Crystal	Symmetry	Case	Theory	Result	experiment
CGe₂O₂	I4̄m2	-	MACE-MPA-0+D3(BJ) (machine-learned potential)	modulus of rigidity (Hill average) 58.38 GPa; VRH Young's modulus 146.4 GPa; C11 286.9 GPa; C12 33.16 GPa; C13 60.37 GPa; C33 101.3 GPa	-
zinc-blende GaN	F-43m	-	PBEsol	cell volume per atom 11.4 Å^3/atom	GaN (P63mc): volume = 11.52 Å³/atom (diffraction)
ordered MoSe₀.₅Te₁.₅	P3m1	ε_biax = +0.75% in the (0001) plane	PBE	m_e* 0.51 m_e	-
anatase IrO₂	I4₁/amd	-	optB88-vdW	polycrystalline shear wave velocity 2.686 km s⁻¹; elastic-constant Debye temperature T_D 389.4 K	-